First-principles data

Q: What does PET-MAD-S 1.6 (machine-learned potential) give for AlNb2C (space group R-3m) (ε_biax = -1.5% in the (0001) plane)?
A: The energy relative to the unstrained cell is 4.884 meV/atom and the mean in-plane stress, positive in tension is -3.810 GPa.

Task: estimate the DFT-r2SCAN result for MgZr2Ga (space group P4/mmm).
Answer: density of states within about 0.2 eV of the Fermi level 0.770 states/eV per atom, Drude plasma energy (mean over directions) 4.219 eV, Drude plasma energy (in the basal plane) 4.732 eV, resistivity times mean free path, ρλ (mean over directions) 12.09 10⁻¹⁶ Ω m², resistivity times mean free path, ρλ (in the basal plane) 9.701 10⁻¹⁶ Ω m² and resistivity times mean free path, ρλ (along c) 23.88 10⁻¹⁶ Ω m²

Q: What does LAK give for PdCo5 (space group P-3m1) (pressurized to 5 GPa)?
A: The net moment is 1.6 μB/atom.

Q: What does DFT-PBEsol give for Sn3ZnPb2Se6 (space group C2/m)?
A: The hole mass (harmonic mean over directions) is 0.260 m_e.

Q: What does PBEsol+D3(BJ) give for In4BaGe2Si (space group P4/mmm) (lattice fixed to that of BaMg4Ge2Si)?
A: The density of states within about 0.2 eV of the Fermi level is 0.532 states/eV per atom.

Task: estimate the DFT-r2SCAN result for Ba2CoPdN (space group P4/mmm).
Answer: density of states within about 0.4 eV of the Fermi level 0.452 states/eV per atom and highest zone-centre vibration of the computed cell 832.8 cm⁻¹

Q: What does LDA (VWN) give for Nb2Co (space group I4/mcm)?
A: The density of states within about 0.2 eV of the Fermi level is 0.920 states/eV per atom.

Q: What does DFT-PBEsol give for AuCo2Fe2Ti (space group Imm2) (remark: doubtful)?
A: The density of states within about 0.2 eV of the Fermi level is 0.800 states/eV per atom, the spin polarisation near the Fermi level is -36.57 % and the largest spin moment on one atom is 2.130 μB.

Q: What does DFT-r2SCAN give for HfMgN2 (space group I4_1/amd) (+2.4% strain applied along the [100] axis)?
A: The lattice constant c is 9.052 Å, the density is 8.562 g/cm³, the mean distance to the nearest neighbour is 2.180 Å, the shortest distance from Hf to its first shell of neighbours is 2.171 Å, the longest distance from Hf to its first shell of neighbours is 2.257 Å and the mean transverse strain is -0.602 %.

Q: What does DFT-PBEsol give for Al2CTe (space group I-42d)?
A: The elastic Debye temperature is 434.8 K.

Q: What does DFT-r2SCAN give for Pd2TaHf3Sb6 (space group Fmm2)?
A: The density is 10.60 g/cm³, the mean distance to the nearest neighbour is 2.879 Å, the lattice constant a is 7.760 Å, the lattice constant b is 7.935 Å, the lattice constant c is 16.90 Å and the mean distance from Ta to its 9 nearest neighbours is 2.926 Å.

Task: estimate the vdW-DF2 result for SrKP (space group F-43m) (remark: doubtful).
Answer: hole mass (harmonic mean over directions) 1.401 m_e

Task: estimate the GFN1-xTB (tight binding) result for TiN (space group P-62m).
Answer: lowest optical phonon at the zone centre (negative if imaginary) 157.3 cm⁻¹

Q: What does optB88-vdW give for Ag3In (space group Pmm2) (remark: doubtful: it relaxed to a cell whose proportions differ from the given one's by over 8%)?
A: The volume is 19 Å³/atom.
As measured, Ag3In (Pm-3m) has a volume of 17.79 Å³/atom (diffraction).

Task: estimate the DFT-HSE06 result for ordered ZrPtSTe2.5Se0.5 (space group Cm).
Answer: calculated band gap 0.0 eV

Task: estimate the EV93 result for AgLi2PSe4 (space group I-42m).
Answer: hole mass (harmonic mean over directions) 1.073 m_e